Calculated properties

HSE06+BSE predicts that Cs6OTeS (space group P3m1) has a binding energy of the first direct exciton of 0.658 eV.
MS-B86bl predicts that CuO (copper monoxide) (space group P4_2/mmc) has an average volume per atom of 11.1 A^3/atom. Measurements on CuO (C2/c) find a volume of 10.13 Å³/atom (diffraction).
RS-DDH gives SnCu2Cl6 (space group R3) a theoretical E_gap of 2.62 eV.
vdW-DF-cx predicts that Sn8AgIn (space group C222) (remark: doubtful: it includes the strain energy of another functional's geometry) has an enthalpy of formation of 0.00 eV per atom.
r2SCAN+rVV10 predicts that AlCuPt2 (space group I4/mmm) has an enthalpy of formation of -0.75 eV per atom.
MS-B86bl gives CuZrGeSi (space group P4/nmm) an average DOS within approximately ±0.2 eV of the Fermi level of 0.405 states/eV per atom.
r²SCAN predicts that YLu3Sb2Se2 (space group Cm) (on the lattice of YLu3Sb2Te2) (remark: without LO-TO splitting) has a top zone-centre optical mode of 151 cm⁻¹.
r2SCAN+D4 gives Zn4BeS4Te (space group R3m) an enthalpy of formation of -0.89 eV per atom.